Calculated properties

Calculations on PtCu in P3m1 with PET-MAD-S 1.6 (machine-learned potential) yield a cell volume per atom of 13.6 A^3/atom.
Calculations on KLaZr₂O₆ in No. 25 with SevenNet-0 (machine-learned potential) yield a cell volume per atom of 14.8 A^3/atom.
With PBEsol, we obtain for TiWAs₂ in No. 44 (-0.5% isotropic strain within the (010) plane) (remark: without LO-TO splitting) a highest-frequency Γ mode without LO–TO splitting of 345 cm^-1.
With PET-MAD-S 1.6 (machine-learned potential), we obtain for Ru₄Pt₂NiAl₇ in No. 99 (6 GPa) a cell volume per atom of 12.9 A^3/atom.
Calculations on MgCdGe₂P₄ in No. 82 with RPBE yield a cell volume per atom of 23.4 A^3/atom.
Calculations on Sn₂Ge₅Pb in No. 160 with PBEsol yield a cell volume per atom of 27.8 A^3/atom.
With PBEsol, we obtain for SrC₂N₂O₂ in No. 15 a calculated density of 2.846 g/cm³, a mean NN distance of 1.401 angstrom, an a of 8.379 angstrom, a cell length b of 5.957 angstrom, a unit-cell edge length c of 8.027 angstrom and a lattice parameter β (conventional cell) of 90.87 degrees.
With PBEsol, we obtain for CsV₂P₂ in No. 139 a formation energy per atom of -0.54 eV atom⁻¹.
With HSE06@PBE, we obtain for Ge5SiN8 in I-4 a calculated minimum vertical band gap of 3.855 eV.
Calculations on Sc2GaAlN4 in P4/mmm with PET-OMAD-S (machine-learned potential) yield a bulk modulus of 219 GPa.
With mBJ, we obtain for ZnGeN₂ in No. 160 (-1.6% isotropic strain within the (0001) plane) a calculated minimum vertical band gap of 0.415 eV. In experiments on unstrained ZnGeN2 (Pna21), the band gap is 3.2 eV.
With PBE, we obtain for Bi-I (4.5 GPa) (remark: doubtful) a c-axis resistivity–mean free path product of 98.65 10⁻¹⁶ Ω m².
With PW91, we obtain for Nb₃Mo₃PtAl in No. 25 (uniaxial strain ∥ [100]: -2%) an electronic DOS in a window of about ±0.2 eV centered on the Fermi energy of 1.121 states/eV per atom.
With PBE, we obtain for HfVS₄ in No. 164 a net magnetic moment μ of 0.17 μ_B/atom.
Calculations on SiGe in No. 8 with PBE yield a shortest Ge–neighbor distance in the first coordination shell of 2.387 angstrom and a longest center-to-vertex distance in the Ge coordination polyhedron of 2.508 angstrom.
Calculations on a two-dimensional crystal of SbVSe₄ (uniaxial strain of +1.6% in the sheet plane, transverse to the shortest primitive vector) with PBEsol yield an electron work function of 5.27 eV.
With LDA, we obtain for Hf₂TaS₃Se₃ in No. 156 an electronic DOS in a window of about ±0.2 eV centered on the Fermi energy of 0.293 states/eV per atom.
With HSE06, we obtain for LaGaO₃ in No. 74 a calculated energy band gap of 4.87 eV. In the lab, LaGaO3 (Pnma) shows a band gap of 4.4 eV.
With PBE, we obtain for rock-salt AgF in Fm-3m a mean Fermi speed of 2.178 10⁵ m/s.
With PBE, we obtain for HfNbTi₂Si₄ in No. 47 an electronic DOS in a window of about ±0.2 eV centered on the Fermi energy of 0.583 states/eV per atom.
Calculations on CdZnS₂ in No. 115 (3 GPa) with HSEsol yield a calculated minimum vertical band gap of 2.589 eV.
With PET-MAD-S 1.6 (machine-learned potential), we obtain for InAl₅ in No. 10 (uniaxial strain ∥ [001]: +2.4%) a cell volume per atom of 17.7 A^3/atom.
Calculations on cubic In₂O₃ (-2% isotropic strain within the (001) plane) with PBEsol yield a cell volume per atom of 12.9 A^3/atom. As measured, unstrained In2O3 (Ia-3) has a volume of 12.94 Å³/atom (diffraction).
With HSE06, we obtain for CaLi₂ZrS₄ in No. 7 a calculated minimum vertical band gap of 2.677 eV.
With SevenNet-0+D3(BJ) (machine-learned potential), we obtain for 3R-InSe (uniaxial strain ∥ [0001]: -2%) a cell volume per atom of 29.4 A^3/atom.
With optB86b-vdW, we obtain for ZrSnAs₂I₂ in No. 10 a calculated energy band gap of 0.00 eV.
Calculations on NiAg2Cu4 in I4mm with PBEsol yield an a of 2.765 angstrom, a unit-cell edge length c of 23.30 angstrom, a calculated density of 9.855 g/cm³, a mean NN distance of 2.507 angstrom, a shortest Ni–neighbor distance in the first coordination shell of 2.424 angstrom and a longest center-to-vertex distance in the Ni coordination polyhedron of 2.427 angstrom.
Calculations on Li₇ZrO₆ in No. 146 with PBEsol yield an a of 5.589 angstrom, a unit-cell edge length c of 14.95 angstrom, a calculated density of 2.905 g/cm³ and a mean NN distance of 1.924 angstrom.
With SevenNet-0 (machine-learned potential), we obtain for GeSi₄C₄Sn in No. 160 (under biaxial strain of +1.6% in the (0001) plane, other dimensions fixed) an E(ε) − E(0) of 7.399 meV atom⁻¹ and a half-trace of the in-plane stress tensor (compression negative) of 5.438 GPa.
Calculations on W₂Mo₂Se₃Te₅ in No. 156 with LDA (remark: doubtful: it includes the strain energy of another functional's geometry) yield a formation energy per atom of -0.34 eV atom⁻¹.
With PET-OMat-S (machine-learned potential), we obtain for MgZn₃Te₄ in No. 38 (+0.75% isotropic strain within the (001) plane) a cell volume per atom of 31.0 A^3/atom.
With MACE-MPA-0+D3(BJ) (machine-learned potential), we obtain for Mg2AsCl in P3m1 (+2.4% biaxial strain in the (0001) plane, other dimensions held) a wavenumber of the lowest-lying optical phonon at the Brillouin zone centre (negative if imaginary) of 76.21 cm^-1.